1. Mo2WMn6Si3 in C2/m: SevenNet-l3i5 (machine-learned potential) atomic volume 12.2 A^3/atom
2. rhombohedral Zr<sub>3</sub>PO in #148: MS0 atomic volume 17.4 A^3/atom
3. tetragonal Mn<sub>8</sub>Ge in #139: PET-OMat-S (machine-learned potential) atomic volume 11.2 A^3/atom
4. orthorhombic Sr<sub>2</sub>CaNAs in #74: BLYP+D3 atomic volume 24.9 A^3/atom
5. ZrNb2MoS8 in Imm2: r2SCAN+D3(BJ) atomic volume 19.7 A^3/atom
6. HfTiAu8Zn6 in Cmmm, +1.2% uniaxial strain along [100]: GGA-PBEsol atomic volume 15.9 A^3/atom
7. YFe2C2 in I4/mmm: HSE06 hybrid DFT atomic volume 11.1 A^3/atom
8. tetragonal Sc<sub>2</sub>Ru<sub>4</sub>GaZn in #123: r2SCAN meta-GGA atomic volume 14.8 A^3/atom
9. monoclinic SnV<sub>2</sub>S<sub>2</sub>Se<sub>4</sub> in #12: rVV10 atomic volume 21.7 A^3/atom
10. tetragonal Co<sub>4</sub>Fe<sub>3</sub>Ni in #115: GGA-PBEsol atomic volume 10.7 A^3/atom
11. gamma-Nb<sub>4</sub>N<sub>3</sub> in #139, under uniaxial strain of +0.75% in the [110] direction: GGA-PBEsol atomic volume 11.7 A^3/atom
12. monoclinic Ru<sub>2</sub>Ni<sub>6</sub>Si<sub>3</sub>Ge in #6, (100) in-plane biaxial strain of +1%: GGA-PBEsol atomic volume 11.6 A^3/atom
13. chalcopyrite CuBSe<sub>2</sub> in #122, (001) in-plane biaxial strain of -1.5%: r2SCAN meta-GGA atomic volume 16.7 A^3/atom
14. CdHg3S2TeSe in Amm2: PET-OMAD-S (machine-learned potential) atomic volume 28.3 A^3/atom
15. hexagonal Sb<sub>2</sub>Te, under uniaxial strain of -3% in the [11-20] direction: r2SCAN+D3(BJ) atomic volume 31.5 A^3/atom
16. rhombohedral In<sub>5</sub>Ga<sub>3</sub>As<sub>5</sub>Sb<sub>3</sub> in #160: r2SCAN meta-GGA atomic volume 28.8 A^3/atom
17. orthorhombic YZn<sub>2</sub>In in #63: r2SCAN meta-GGA atomic volume 20.2 A^3/atom
18. KO in Cmce: GGA-PBEsol atomic volume 18.6 A^3/atom [experiment: volume = 19.10 Å³/atom (diffraction)]
19. monoclinic Hf<sub>4</sub>ZrTiN<sub>4</sub>O<sub>6</sub> in #8: PET-MAD-S 1.6 (machine-learned potential) atomic volume 13.7 A^3/atom
20. InAg6Al in P4/mmm: GGA-PBEsol atomic volume 17.0 A^3/atom
21. CsNpCuS3 in Cmcm, +2% uniaxial strain along [010]: CHGNet 0.3.0 (machine-learned potential) atomic volume 26.4 A^3/atom [experiment: unstrained CsNpCuS3 (Cmcm): volume = 25.55 Å³/atom (100 K, diffraction)]
22. Pt4MgGa5 in Cm, +2% uniaxial strain along [001]: r2SCAN meta-GGA atomic volume 16.6 A^3/atom
23. Sr₂TeSeS₂ in Pm: r2SCAN+D3(BJ) atomic volume 28.1 A^3/atom
24. Y6Rh2Al5ZnGe4 in Amm2: SevenNet-l3i5 (machine-learned potential) atomic volume 19.7 A^3/atom
25. Pb6CdSnSe8 in P2/m: r2SCAN meta-GGA atomic volume 28.4 A^3/atom
26. tetragonal YPt<sub>2</sub>B<sub>2</sub>C (yttrium platinum borocarbide) in #139, under uniaxial strain of +1% in the [001] direction: HSE06 hybrid DFT atomic volume 12.8 A^3/atom
27. orthorhombic Mo<sub>3</sub>PtB<sub>4</sub> in #47, under uniaxial strain of +1.5% in the [100] direction: OFR2 atomic volume 10.4 A^3/atom
28. trigonal BaBi<sub>2</sub>O<sub>6</sub> in #162: r2SCAN meta-GGA atomic volume 17.5 A^3/atom
29. VCrP in P-62m: MACE-MPA-0 (machine-learned potential) atomic volume 11.8 A^3/atom
30. monoclinic PtTaF<sub>6</sub> in #12, (100) in-plane biaxial strain of -2.4%: r2SCAN+rVV10 atomic volume 14.3 A^3/atom
31. tetragonal Cu<sub>4</sub>UO<sub>5</sub> in #87: SevenNet-0+D3(BJ) (machine-learned potential) atomic volume 11.6 A^3/atom
32. orthorhombic Y<sub>2</sub>CuGe<sub>6</sub> in #38: SevenNet-l3i5 (machine-learned potential) atomic volume 19.8 A^3/atom